DFT results

Compound	Symmetry	System	Functional	Remark	Result	measured
IrCo5	Amm2, orthorhombic	-1% biaxial strain in the (100) plane	PBE	-	volume 11.4 Å³/atom	-
Rb2NaAgTi2O6	C2, monoclinic	+2.25% shear strain between [001] and [010]	PBEsol	-	computed lowest direct band-gap energy E_dir 2.359 eV	-
Rb2AuInBr6	Fm-3m, cubic	-	WC	-	ΔEf -1.14 eV per atom	-
α-GeTe	R3m, rhombohedral	+0.8% biaxial strain in the (11-20) plane	LDA	-	hole effective mass (harmonic mean over directions) 0.142 m0; strain energy per atom 1.021 meV atom⁻¹; average in-plane stress (tensile positive) 0.773 GPa	GeTe (R3m): hole mass 0.3 m_e (2e+20 carriers per cm³, density-of-states)
PtAu	P4/mmm	+1% biaxial strain in the (110) plane, other dimensions held	PBEsol+SOC	-	density of states within about 0.2 eV of the Fermi energy 0.737 states/eV per atom; average Fermi velocity 5.048 10⁵ m/s	-
Fe2AsI	-	freestanding sheet, +1% uniaxial strain in its plane, at right angles to a shortest lattice vector	PBE	-	net magnetization 1.33 μB per atom	-
VSn2S6	P-3m1, trigonal	-	HSE06	-	largest local spin magnetic moment μ_spin 1.195 Bohr magnetons	-
Ba2AlNbO6	P4/mmm, tetragonal	-	r2SCAN+D3(BJ)-ATM	doubtful	hole effective mass (harmonic mean over directions) 1.443 m0	-
beta-Ti	-	-	PBEsol	-	calculated density 4.833 g/cm3; mean NN distance 2.775 Å; lattice constant a 3.204 Å; minimum Ti–neighbor distance d_min 2.775 Å	density 4.32 g/cm³ (β, high-temperature phase, measurement temperature unclear), a = 3.32 Å (β, bcc, above 880 C)
In2Al5	C2/m	-	PET-OMAD-S (machine-learned potential)	-	volume 19.3 Å³/atom	-
ErPrCo12P7	P-6	-	PBE	-	volume 12.2 Å³/atom	-
Cd3S2Te	I-4m2, tetragonal	-	WC	-	polycrystalline shear modulus in the Voigt-Reuss-Hill approximation 14.28 GPa; Hill-averaged Young's modulus 39.40 GPa; c11 83.11 GPa; c12 35.45 GPa; c13 48.53 GPa	-
beta-Mo2N	-	+3.6% biaxial strain in the (001) plane	PBEsol	-	volume 12.2 Å³/atom	unstrained Mo2N (I41/amd): volume 11.76 Å³/atom (diffraction)
ordered Mo0.5W0.5O3	P4mm, tetragonal	+2.25% biaxial strain in the (001) plane	LAK	-	strain energy per atom 17.22 meV atom⁻¹; average in-plane stress (tensile positive) 8.950 GPa	-
Ge5Si	P3m1, trigonal	-	LDA	doubtful: it includes the strain energy of another functional's geometry	ΔEf 0.01 eV per atom	-
HgZnS2	P3m1	+1.6% biaxial strain in the (0001) plane, other dimensions held	Stillinger-Weber (force field)	-	strain energy per atom 6.859 meV atom⁻¹; average in-plane stress (tensile positive) 2.989 GPa	-
Mo2S3Se	R3m	-1% biaxial strain in the (0001) plane	PBE+D3(BJ)	-	out-of-plane strain ε⊥ for the (0001) orientation 0.545 %	-
Na6AsPS4Se4	P1	-	PBEsol	-	computed lowest direct band-gap energy E_dir 0.981 eV	-
ordered Zr0.5Ti0.5N	P4/mmm, tetragonal	-2.4% biaxial strain in the (001) plane	WC	-	lowest zone-centre optic mode frequency (negative when imaginary) 231.4 cm⁻¹	-
GeSi2N4	R3m, rhombohedral	+1.5% uniaxial strain along [0001]	PBE	-	strain energy per atom 3.875 meV atom⁻¹; tension-positive uniaxial stress 9.070 GPa	-
HfTi2C2N	P-3m1, trigonal	-	LDA (VWN)	-	density of states within about 0.2 eV of the Fermi energy 0.243 states/eV per atom	-
In3Ga2AlSb6	Cm, monoclinic	-	PBEsol	-	lattice constant a 23.24 Å; lattice parameter b 4.478 Å; lattice parameter c 7.747 Å; calculated density 5.421 g/cm3; mean NN distance 2.707 Å; lattice parameter β (conventional cell) 109.4 °	-
Hf2TiC3	P2/m, monoclinic	-3.6% biaxial strain in the (001) plane	PET-OMat-S (machine-learned potential)	-	strain energy per atom 50.82 meV atom⁻¹; average in-plane stress (tensile positive) -20.59 GPa	-
BaCaCu2O4	Amm2, orthorhombic	at 8 GPa	PBE	-	lattice constant a 3.932 Å; lattice parameter b 3.532 Å; lattice parameter c 16.16 Å; calculated density 5.452 g/cm3; mean NN distance 2.039 Å; shortest Ca–neighbor distance in the first coordination shell 2.399 Å	-